Calculated properties

At the DFT (r2SCAN) level, IPdTe (No. 131) shows a unit-cell edge length a of 7.989 Å and a unit-cell parameter c of 5.684 Å.

According to DFT (LDA), a slab model of the (100) surface of Au<sub>2</sub>BaInSn (film thickness ~9 Å) (remark: doubtful) has an electronic DOS in a window of about ±0.2 eV centered on the Fermi energy of 0.463 states/eV per atom.

According to B1WC, As replacing Se (site 4 of 5) in Hf<sub>2</sub>S<sub>3</sub>Se<sub>5</sub>Zr<sub>2</sub> (No. 1) (1 in every 10 substituted) (remark: doubtful: a missing or small moment may come from starting with too little spin, or none) has a calculated largest energy gap near the Fermi level of 0.231 eV, a calculated energy gap between occupied and unoccupied states of 0.000 eV, a cell spin magnetic moment of 0.000 Bohr magnetons and a largest atomic spin magnetic moment of 0.000 Bohr magnetons.

According to SCAN+rVV10, a neutral Al vacancy (next to 5 Al, 4 Co and 1 Sc) in ScCo4Al8 (I4/mmm) (26-atom cell) has an electronic DOS in a window of about ±0.4 eV centered on the Fermi energy of 0.648 states/eV per atom.

According to r2SCAN+SOC, InPdPt (No. 12) has an electronic DOS in a window of about ±0.4 eV centered on the Fermi energy of 0.360 states/eV per atom.

At the HSE06+D3(BJ) level, Te replacing vanadium in 1T-S<sub>2</sub>V (No. 164) (1 in every 9 substituted) shows an electronic DOS in a window of about ±0.4 eV centered on the Fermi energy of 0.129 states/eV per atom, a spin polarization near E<sub>F</sub> of 55.98 %, a cell spin magnetic moment of 8.044 Bohr magnetons and a largest atomic spin magnetic moment of 1.841 Bohr magnetons.

At the DFT (r2SCAN) level, P replacing Ge (site 1 of 9) in Ge<sub>9</sub>Si<sub>5</sub> (No. 44) (1 in every 18 substituted) (remark: doubtful: it includes the strain energy of another functional's geometry) shows an energy of substitution of 0.57 eV.

At the DFT (LDA) level, AgF<sub>5</sub>MgZn (No. 36) shows a calculated E<sub>g</sub> of 1.55 eV.

At the DFT (r2SCAN) level, Fe<sub>4</sub>Ge<sub>4</sub>Hf<sub>2</sub>Zr (No. 12) shows a unit-cell edge length a of 7.785 Å, a unit-cell edge length b of 12.97 Å and a unit-cell parameter c of 3.904 Å.

According to HISS, Ir replacing Ta (site 2 of 2) in O<sub>11</sub>SrTa<sub>4</sub> (No. 182) (1 in every 8 substituted) (remark: doubtful) has a calculated largest energy gap near the Fermi level of 3.115 eV.

According to hybrid DFT (HSE06), Cs substituting for Ra in Ra2YOsO6 (Fm-3m) (1 in 8) (remark: not the ground state) has a calculated largest energy gap near the Fermi level of 1.348 eV, a calculated energy gap between occupied and unoccupied states of 0.000 eV, a cell spin magnetic moment of 11 Bohr magnetons and a largest atomic spin magnetic moment of 2.001 Bohr magnetons.

According to DFT (r2SCAN), a C1 Mn2 Zn1(10-10) slab (P6_3/mmc, hexagonal) (film thickness 9.7 Å) has a surface energy γ of 2.07 J m⁻².

At the DFT (LDA) level, C replacing N (site 8 of 8) in Cr<sub>2</sub>Mo<sub>3</sub>N<sub>8</sub>W<sub>3</sub> (No. 156) (x_C = 12.5%) shows an electronic DOS in a window of about ±0.4 eV centered on the Fermi energy of 0.474 states/eV per atom.

At the hybrid DFT (HSE06) level, a two-dimensional (2D) nanosheet of HfSe<sub>3</sub> shows an ionization potential (IP) of 5.81 eV.

At the DFT (r2SCAN) level, GeIrTi (No. 62) shows a unit-cell edge length a of 6.292 Å, a unit-cell edge length b of 3.944 Å and a unit-cell parameter c of 7.362 Å. In experiments on GeIrTi (Pnma), a = 6.267, b = 3.944, c = 7.362 Å (polycrystal, 295 K, powder XRD, on the paper's own axes).

At the DFT (PBEsol) level, a slab model of the (110) surface of LiNi<sub>2</sub>Si (thickness ~10 Å, Mg replacing the outermost Li atoms) (remark: doubtful) shows an electronic DOS in a window of about ±0.2 eV centered on the Fermi energy of 0.569 states/eV per atom.

According to DFT (PBEsol), a neutral Au vacancy in SrPd3Au2 (P6/mmm) (36-atom cell) has an electronic DOS in a window of about ±0.4 eV centered on the Fermi energy of 0.601 states/eV per atom.

At the r2SCAN+rVV10 level, a two-dimensional (2D) nanosheet of CoITe (No. 59) (3 ML) shows an electronic DOS in a window of about ±0.2 eV centered on the Fermi energy of 0.331 states/eV per atom.

At the HSEsol+SOC level, the (11-20) surface of BaCaAu2As2 (P-3m1) (4.5 Å film) shows an ionization potential (IP) of 3.89 eV.

According to DFT (PBEsol), Sc3Ru2Co (Cmmm) has an electronic DOS in a window of about ±0.2 eV centered on the Fermi energy of 0.761 states/eV per atom, a G<sub>Hill</sub> of 62.77 GPa, a modulus of elasticity (Hill average) of 164.9 GPa, a Poisson's ratio (Voigt–Reuss–Hill average) of 0.314, a polycrystalline P-wave velocity of 5.710 km/s and a transverse sound velocity v<sub>t</sub> of the polycrystalline aggregate of 2.974 km/s.

At the GW (G0W0 from r2SCAN) level, Ga7SeN8 (Cm) (middle pair) shows a calculated largest energy gap near the Fermi level of 2.028 eV and a calculated energy gap between occupied and unoccupied states of 2.028 eV.

According to PET-OMat-S+D3(BJ) (machine-learned potential), Bi<sub>2</sub>Se<sub>2</sub>Te (No. 71) (remark: doubtful: it relaxed to a cell whose proportions differ from the given one's by over 8%) has a mean atomic volume of 32.7 Å^3/atom. Experiment gives Bi2Se2Te (R-3m) a volume of 29.43 Å³/atom (diffraction).

At the DFT (LDA) level, GaY (No. 63) shows a calculated E<sub>g</sub> of 0.00 eV.

At the AM05 level, Cu<sub>2</sub>InPt<sub>9</sub> (No. 123) shows an electronic DOS in a window of about ±0.4 eV centered on the Fermi energy of 0.853 states/eV per atom.

At the SevenNet-0 (machine-learned potential) level, a neutral He interstitial in GePdPt (No. 129) (24-atom cell, chemical potentials of the pure elements) shows an energy of formation of -0.16 eV.

At the PBEsol+DMFT level, a (110)-oriented surface of CrMn<sub>2</sub>Si (No. 123) (film 3.9 angstroms in thickness) shows a largest long-lived d-shell local moment in the paramagnetic state of 1.391 Bohr magnetons, a highest instantaneous on-site magnetic moment of the d electrons of 2.420 Bohr magnetons and a QP mass enhancement of 2.616.

At the hybrid DFT (HSE06) level, HfNiPdSn (No. 216) shows a mean atomic volume of 16.5 Å^3/atom.

According to HSEsol, the (10-10) surface of ZrPd4Al3 (R-3m) (6.3 Å film) has a calculated E<sub>g</sub> of 0.00 eV.

At the DFT (PBEsol) level, BiCa (No. 194) shows a calculated E<sub>g</sub> of 0.00 eV.

According to N12, La replacing Sr in CuO<sub>2</sub>Sr (No. 63) (1 in every 8 substituted) (remark: doubtful: it includes the strain energy of another functional's geometry) has an energy of substitution of -1.89 eV.

At the DFT (PBEsol) level, BaSrIr2 (Pmc21) shows a calculated E<sub>g</sub> of 0.00 eV.

According to PET-OMAD-S (machine-learned potential), In replacing Bi in BiTi<sub>6</sub>Zn (No. 200) (1 in every 4 substituted) has an energy of substitution of 0.10 eV.